| formula | symmetry | observed | functional | remark | result |
|---|---|---|---|---|---|
| antiperovskite GaCr₃N | - | - | MACE-MPA-0 (machine-learned potential) | - | Hill-averaged shear modulus GH 75.26 GPa; Young's modulus (Voigt–Reuss–Hill average) 201.8 GPa; c11 351.9 GPa; c12 140.2 GPa; c44 59.71 GPa; Hill-averaged Poisson ratio 0.340 |
| beta-copper(I) gallium oxide | - | - | DFT-PBEsol | - | Hill-averaged shear modulus GH 33.23 GPa; Young's modulus (Voigt–Reuss–Hill average) 89.63 GPa; Hill-averaged Poisson ratio 0.348; longitudinal sound velocity vl (polycrystalline) 4.929 km/s; transverse acoustic velocity vT in polycrystalline form 2.377 km/s |
| V₃TaO₈ | Pmmm | - | PET-OMat-S (machine-learned potential) | - | Hill-averaged shear modulus GH 94.41 GPa; Young's modulus (Voigt–Reuss–Hill average) 247.7 GPa |
| zinc-blende cadmium(II) sulfide | - | CdS (hexagonal, P63mc): shear modulus 15 GPa (293 K, polycrystal average from single-crystal data), Young's modulus 42 GPa (polycrystal, 293 K) | PBE+D3(BJ) | - | Hill-averaged shear modulus GH 15.82 GPa; Young's modulus (Voigt–Reuss–Hill average) 43.59 GPa; c11 70.62 GPa; c12 53.95 GPa; c44 24.26 GPa |
| NiAl₃ | Pm3̄m | NiAl3 (Pnma): Young's modulus 138 GPa (single crystal, whisker, along its axis, median) | MACE-MPA-0 (machine-learned potential) | - | Hill-averaged shear modulus GH 33.66 GPa; Young's modulus (Voigt–Reuss–Hill average) 92.14 GPa; c11 181.3 GPa; c12 84.68 GPa; c44 26.35 GPa; Hill-averaged Poisson ratio 0.369 |
| magnesium tin nitride | P3m1 | - | DFT-PBE | doubtful | Hill-averaged shear modulus GH 56.31 GPa; Young's modulus (Voigt–Reuss–Hill average) 144.9 GPa; c11 203.2 GPa; c12 86.32 GPa; c13 62.60 GPa; c33 191.9 GPa |
| MnHfSr₂O₆ | P4/mmm | - | CHGNet 0.3.0 (machine-learned potential) | not the ground state | Hill-averaged shear modulus GH 69.56 GPa; Young's modulus (Voigt–Reuss–Hill average) 177.7 GPa; c11 236.3 GPa; c12 74.22 GPa; c13 72.32 GPa; c33 292.2 GPa |
| Ni₆SbS₂ | I4mm | - | MACE-MPA-0 (machine-learned potential) | - | Hill-averaged shear modulus GH 46.06 GPa; Young's modulus (Voigt–Reuss–Hill average) 123.3 GPa; c11 192.3 GPa; c12 84.29 GPa; c13 99.45 GPa; c33 192.6 GPa |
| Ru2GeSi | P21 | - | MACE-MPA-0 (machine-learned potential) | - | Hill-averaged shear modulus GH 98.67 GPa; Young's modulus (Voigt–Reuss–Hill average) 247.0 GPa; Hill-averaged Poisson ratio 0.252; longitudinal sound velocity vl (polycrystalline) 5.742 km/s; transverse acoustic velocity vT in polycrystalline form 3.308 km/s; elastic-constant Debye temperature TD 454.4 K |
| zirconium(IV) sulfide | P3̄m1 | - | PBE+D3(BJ) | - | Hill-averaged shear modulus GH 27.74 GPa; Young's modulus (Voigt–Reuss–Hill average) 67.38 GPa; c11 137.0 GPa; c12 26.49 GPa; c13 8.82 GPa |
| B₂AlN₃ | Imm2 | - | SevenNet-l3i5 (machine-learned potential) | - | Hill-averaged shear modulus GH 166.4 GPa; Young's modulus (Voigt–Reuss–Hill average) 414.3 GPa; Hill-averaged Poisson ratio 0.245; empirical Vickers hardness estimate 25.12 GPa; longitudinal sound velocity vl (polycrystalline) 12.04 km/s; transverse acoustic velocity vT in polycrystalline form 6.993 km/s |
| aluminium arsenide | - | shear modulus 44 GPa, Young's modulus 116 GPa, Poisson's ratio 0.3 (zincblende), Knoop hardness 5 GPa | DFT-PBEsol | - | Hill-averaged shear modulus GH 39.21 GPa; Young's modulus (Voigt–Reuss–Hill average) 99.62 GPa; total energy with respect to the Pa3̄ structure -122.3 meV/atom; Hill-averaged Poisson ratio 0.270; empirical Vickers hardness estimate 5.921 GPa |
| Nb₂Ti₃N₅ | R3̄m | - | MACE-MPA-0 (machine-learned potential) | - | Hill-averaged shear modulus GH 140.1 GPa; Young's modulus (Voigt–Reuss–Hill average) 359.4 GPa; c11 466.6 GPa; c12 169.9 GPa; c13 215.6 GPa; c33 356.6 GPa |
| ordered GaTe₀.₅Se₀.₂₅S₀.₂₅ | P3m1 | - | PET-OMat-S+D3(BJ) (machine-learned potential) | - | Hill-averaged shear modulus GH 17.26 GPa; Young's modulus (Voigt–Reuss–Hill average) 43.07 GPa; c11 80.14 GPa; c12 21.63 GPa; c13 9.43 GPa; c33 37.22 GPa |
| GaInNSb | P4/mmm | - | PET-OMat-S (machine-learned potential) | - | Hill-averaged shear modulus GH 33.91 GPa; Young's modulus (Voigt–Reuss–Hill average) 87.74 GPa; Hill-averaged Poisson ratio 0.294; longitudinal sound velocity vl (polycrystalline) 4.077 km/s; transverse acoustic velocity vT in polycrystalline form 2.204 km/s; elastic-constant Debye temperature TD 274.2 K |
| HfSe2 | Pa-3 | - | PET-OMAD-S+D3(BJ) (machine-learned potential) | - | Hill-averaged shear modulus GH 27.71 GPa; Young's modulus (Voigt–Reuss–Hill average) 75.71 GPa; E − E_1T 282.1 meV/atom; Hill-averaged Poisson ratio 0.366; longitudinal sound velocity vl (polycrystalline) 3.979 km/s; transverse acoustic velocity vT in polycrystalline form 1.829 km/s |
| HfVS4 | P21/m | - | DFT-PBEsol | - | Hill-averaged shear modulus GH 41.63 GPa; Young's modulus (Voigt–Reuss–Hill average) 107.6 GPa; highest spin moment of any atom 0.933 μ_B |
| PtCo₂Si₆ | P3̄m1 | - | PET-OMat-S (machine-learned potential) | - | Hill-averaged shear modulus GH 50.32 GPa; Young's modulus (Voigt–Reuss–Hill average) 135.4 GPa; c11 213.8 GPa; c12 97.73 GPa; c13 121.3 GPa; c33 206.1 GPa |
| wurtzite ZnO | P63mc | shear modulus 45.5 GPa (298 K, isotropic average from single-crystal elastic constants), Young's modulus 127 GPa, C11 209.7 GPa (zincite, single crystal, 298 K), C12 121.1 GPa (single crystal, 300 K), C13 105 GPa (wurtzite) | DFT-PBEsol | - | Hill-averaged shear modulus GH 40.06 GPa; Young's modulus (Voigt–Reuss–Hill average) 110.1 GPa; c11 201.8 GPa; c12 124.2 GPa; c13 109.7 GPa |
| FeCo2Pd | P2/m | - | SevenNet-l3i5 (machine-learned potential) | - | Hill-averaged shear modulus GH 72.05 GPa; Young's modulus (Voigt–Reuss–Hill average) 192.8 GPa; Hill-averaged Poisson ratio 0.338; longitudinal sound velocity vl (polycrystalline) 5.637 km/s; transverse acoustic velocity vT in polycrystalline form 2.789 km/s; elastic-constant Debye temperature TD 401.0 K |
| rhombohedral Sb2Se3 | R-3m | - | SevenNet-0+D3(BJ) (machine-learned potential) | - | Hill-averaged shear modulus GH 13.87 GPa; Young's modulus (Voigt–Reuss–Hill average) 37.62 GPa; c11 62.10 GPa; c12 31.40 GPa; c13 34.50 GPa; c33 67.41 GPa |
| α-quartz germanium oxide | - | C11 64 GPa (single crystal, Brillouin scattering), C12 22 GPa (single crystal, Brillouin scattering), C13 32 GPa (single crystal, Brillouin scattering); GeO2 (amorphous): shear modulus 18.7 GPa (glass, listed for glass transition range); GeO2 (amorphous, vitreous): Young's modulus 43.3 GPa (298 K) | DFT-PBE | - | Hill-averaged shear modulus GH 25.74 GPa; Young's modulus (Voigt–Reuss–Hill average) 62.93 GPa; c11 58.66 GPa; c12 20.60 GPa; c13 23.84 GPa |
| MnCo₂Fe₃ | Cmmm | - | PET-OMat-S (machine-learned potential) | - | Hill-averaged shear modulus GH 89.99 GPa; Young's modulus (Voigt–Reuss–Hill average) 233.6 GPa |
| Ru₃Mo | Pm3̄m | - | MACE-MPA-0 (machine-learned potential) | - | Hill-averaged shear modulus GH 167.5 GPa; Young's modulus (Voigt–Reuss–Hill average) 421.5 GPa; c11 456.7 GPa; c12 207.8 GPa; c44 204.3 GPa; Hill-averaged Poisson ratio 0.258 |